formula & space group & case & measured & method & remark & result \\
\hline
beta-Zr$_{2}$N$_{2}$S & - & under +0.75% shear between [1-100] and [11-20] & Zr2N2S (P63/mmc): optical gap = 2.9 eV (film, nanostructure, 99 nm, ellipsometry) & GGA-PBEsol & - & theoretical band gap 0.54 eV \\
tetrataenite (NiFe) & - & +2% biaxial (001) strain at constant perpendicular cell length & unstrained NiFe (alloy, Fm-3m): saturation moment per atom = 1.64 μB (magnetic induction) & LDA (VWN) & - & net magnetic moment 1.59 μB/atom \\
Eu2Cd6Al3 & R-3c & - & - & PBE+U & - & formation energy -0.21 eV/atom \\
defect chalcopyrite Ga$_{2}$ZnS$_{4}$ & - & +0.5% uniaxial deformation along [100] & - & GGA-PBEsol & - & theoretical band gap 2.35 eV \\
Sb$_{2}$Sc$_{5}$N$_{7}$ & I-4m2, no. 119 & - & - & PW91 & - & density of states within about 0.4 eV of the Fermi level 0.207 states/eV per atom \\
SnIn$_{2}$CuO$_{6}$ & P-6m2, no. 187 & pressure: 20 GPa & - & r²SCAN & - & lattice constant a 3.435 Å; lattice constant c 11.17 Å; density 7.388 g/cm³; mean distance to the nearest neighbour 1.957 Å; shortest distance from Cu to its first shell of neighbours 1.867 Å; longest distance from Cu to its first shell of neighbours 1.983 Å \\
beta-TaNO & P2$_{1}$/c, no. 14 & - & band gap = 2.4 eV (powder, diffuse reflectance) & HSE06@PBE & - & theoretical band gap 3.31 eV \\
GeSi4C5 & I-4m2 & - & - & GGA-PBEsol & - & lattice constant a 3.111 Å; lattice constant c 21.98 Å; density 3.826 g/cm³; mean distance to the nearest neighbour 1.897 Å; shortest distance from Si to its first shell of neighbours 1.886 Å; longest distance from Si to its first shell of neighbours 1.895 Å \\
rhombohedral Bi2SSeTe & R3m, #160 & biaxially strained by +1% in the (0001) plane & - & PBE0@PBE & - & theoretical smallest direct gap 0.611 eV \\
Fe$_{2}$OF$_{3}$ & Cmcm, no. 63 & -0.5% (001) biaxial strain & - & GGA-PBE & not the ground state & net magnetic moment 1.50 μB/atom \\
Mg5ZnO6 & P2/m & -3.6% uniaxial strain along [001], other dimensions held & - & GGA-PBE & - & mean distance to the nearest neighbour 2.096 Å; shortest distance from Mg to its first shell of neighbours 2.086 Å; longest distance from Mg to its first shell of neighbours 2.113 Å \\
SnSSe & P2/m, no. 10 & +3% uniaxial deformation along [001] & - & r²SCAN+D3(BJ)-ATM & - & volume 25.3 Å³/atom \\